Computed values

[PBEsol] CoRhIr2Cu2 [Pmm2]: computed band gap = 0.00 eV
[LDA] ZrTi6N7 [R-3m], at 10 GPa: computed band gap = 0.00 eV
[r²SCAN] BaAg₂SnS₄ [I222], +1% biaxial strain in the (001) plane, other dimensions held: computed band gap = 0.84 eV [expt.: unstrained BaAg2SnS4 (I222): band gap = 1.77 eV (powder, UV-Vis-NIR diffuse reflectance)]
[LAK] Li₂YBiS₄ [C2/m]: computed band gap = 2.70 eV
[revPBE] PbSi₅N₈ [F4̄3m]: computed band gap = 2.55 eV
[PBE] AuCuNiSn [Pmn2₁], +1% uniaxial strain along [001]: computed band gap = 0.00 eV
[GW (G0W0@PBEsol)] Li₃SbTe₃S [R3m]: computed band gap = 1.28 eV
[TPSS] KAlZr₂O₆ [Amm2], started as Cm: computed band gap = 3.62 eV
[WC] Nb2MoRu9 [P4/mmm], at 6 GPa: computed band gap = 0.00 eV
[WC] Co₃PtSi₄ [R3]: computed band gap = 0.00 eV
[PBEsol] ReO3-type AlF₃: computed band gap = 7.56 eV [expt.: AlF3 (R-3c): band gap = 11.0 eV (approximate value)]
[PBE] perite (PbBiO₂Cl), -3% biaxial strain in the (100) plane: computed band gap = 1.88 eV [expt.: PbBiO2Cl (Cmcm): optical gap = 2.45 eV (at an unstated temperature, by diffuse reflectance, on a powder)]
[LDA (VWN)] InGaSSe [R3m], -0.8% biaxial strain in the (0001) plane: computed band gap = 0.72 eV
[PBEsol0] CdHg₃Se₄ [P4̄3m]: computed band gap = 0.00 eV
[HSE06@PBE] Mg₂ZnO₃ [P3m1], -1.6% biaxial strain in the (0001) plane: computed band gap = 3.84 eV
[LDA] ScHO₂ [P2₁/m]: computed band gap = 3.94 eV